Calculated properties

TiSn2Si3O12 [P2]; SevenNet-0+D3(BJ) (machine-learned potential); mean atomic volume: 15.1 Å3/atom
Ge3Si [P-4m2]; optB88-vdW; mean atomic volume: 23.2 Å3/atom
cubic Na3SbSe4 [I-43m]; DFT (r2SCAN); mean atomic volume: 26.3 Å3/atom; vs expt.: volume = 26.38 Å³/atom (diffraction)
Co3NiSi8 [Pm-3m]; GFN1-xTB (tight binding); mean atomic volume: 13.9 Å3/atom
Sc4AlN5 [C2/m]; PET-OMAD-S (machine-learned potential); mean atomic volume: 10.6 Å3/atom
RuCoGeSi [P21]; DFT-PBEsol; mean atomic volume: 12.6 Å3/atom
In2Ga3As5 [R3m]; DFT-PBEsol; mean atomic volume: 24.9 Å3/atom
Zr2SnGeSi2N8 [Pm]; DFT-PBE; mean atomic volume: 13.9 Å3/atom
InGaAl2N4 [Pm]; PET-OMAD-S+D3(BJ) (machine-learned potential); mean atomic volume: 11.7 Å3/atom
calcite-type TiBO3 [R-3c]; SevenNet-l3i5 (machine-learned potential); mean atomic volume: 9.6 Å3/atom; vs expt.: volume = 9.42 Å³/atom (diffraction)
PbSnSe2 [P4/mmm]; DFT-PBEsol; mean atomic volume: 27.5 Å3/atom
MoSSe [Cm]; r2SCAN+D3(BJ); mean atomic volume: 19.2 Å3/atom
SnPtS4 [P2/m]; MACE-MPA-0+D3(BJ) (machine-learned potential); mean atomic volume: 20.5 Å3/atom
Al6AsP5 [Cm]; GFN1-xTB (tight binding); mean atomic volume: 21.4 Å3/atom
2H-SnS2 [P-3m1]; MACE-MPA-0+D3(BJ) (machine-learned potential); mean atomic volume: 22.2 Å3/atom
Ga4Se3S [Cm]; MACE-MPA-0+D3(BJ) (machine-learned potential); mean atomic volume: 23.9 Å3/atom